First-principles data

[hybrid DFT (HSE06)] Cd8Hg3Se12Ta in No. 1: computed bandgap energy = 0.0 eV
[hybrid DFT (HSE06)] BiCl6Tb in No. 38 (remark: 4f levels left out): computed bandgap energy = 4.0 eV
[hybrid DFT (HSE06)] K4Se4Zr in No. 137: computed bandgap energy = 3.7 eV
[DFT (r2SCAN)] C24FMo24V24 in No. 157, ISPIN = 1: computed bandgap energy = 0.0 eV
[DFT (r2SCAN)] beta-tantalum oxide nitride in No. 14: computed bandgap energy = 2.3 eV [expt.: band gap = 2.4 eV (powder, diffuse reflectance)]
[hybrid DFT (HSE06)] KGd2CuSe4 in Cmcm: computed bandgap energy = 1.7 eV
[hybrid DFT (HSE06)] Bi15GaO64V16 in No. 119: computed bandgap energy = 3.7 eV
[hybrid DFT (HSE06)] ClF3Ge in No. 36: computed bandgap energy = 6.3 eV
[an optimally tuned hybrid with spin-orbit coupling] kesterite-type Cu2SiTe4Zn: computed bandgap energy = 1.2 eV [expt.: Cu2SiTe4Zn (stannite, I-42m): band gap = 1.47 eV (300 K, direct)]
[DD-r²SCANH with spin-orbit coupling] Ca2HfO4 in No. 55: computed bandgap energy = 6.7 eV
[DFT (r2SCAN)] NiP2Zr in No. 129: computed bandgap energy = 0.0 eV
[hybrid DFT (HSE06)] CN in No. 166: computed bandgap energy = 3.0 eV
[G0W0 with spin-orbit coupling] zinc thioindate (ZnIn2S4) in No. 160: computed bandgap energy = 1.3 eV [expt.: ZnIn2S4 (phase not stated): band gap = 2.99 eV (single crystal, 91 K)]
[hybrid DFT (HSE06)] CaGeO5Ti in No. 15: computed bandgap energy = 4.5 eV
[hybrid DFT (HSE06)] Al2GeTe in No. 164: computed bandgap energy = 0.6 eV
[DFT (r2SCAN)] Pd4Si4Sr in No. 87: computed bandgap energy = 0.0 eV
[DFT (r2SCAN)] Y15VO16(O2)8 in Cm: computed bandgap energy = 2.0 eV
[hybrid DFT (HSE06)] CaGa2P2 in No. 194: computed bandgap energy = 0.8 eV
[hybrid DFT (HSE06)] Al2SiTe in I-42d: computed bandgap energy = 1.6 eV
[hybrid DFT (HSE06)] Be31O32Zn in No. 42: computed bandgap energy = 8.4 eV
[hybrid DFT (HSE06)] O18Sr2Ta4Ti3 in No. 14: computed bandgap energy = 4.6 eV
[hybrid DFT (HSE06)] PbTe4Y2 in No. 12: computed bandgap energy = 2.0 eV
[DFT (r2SCAN)] NaCl-type yttrium monoantimonide: computed bandgap energy = 0.0 eV
[hybrid DFT (HSE06)] HfTe3Tl2 in No. 11: computed bandgap energy = 0.3 eV
[an optimally tuned hybrid with spin-orbit coupling] BLiS3Sr in No. 62: computed bandgap energy = 4.4 eV
[DD-RSH-CAM with spin-orbit coupling] Ba4Zr3O10 in I4/mmm: computed bandgap energy = 5.9 eV
[r²SCAN+rVV10] CaTe4Y2 in No. 12: computed bandgap energy = 1.2 eV
[DFT (r2SCAN)] B18CdW5 in No. 156: computed bandgap energy = 0.0 eV
[DFT (r2SCAN)] AsCeO in No. 139: computed bandgap energy = 0.0 eV
[DFT (r2SCAN)] Er3Ga8Rh3 in No. 71 (remark: 4f levels left out): computed bandgap energy = 0.0 eV
[r²SCAN+rVV10] GdHS2 in No. 166: computed bandgap energy = 2.7 eV
[DD-RSH-CAM with spin-orbit coupling] Ca2P2Zn in No. 36: computed bandgap energy = 1.9 eV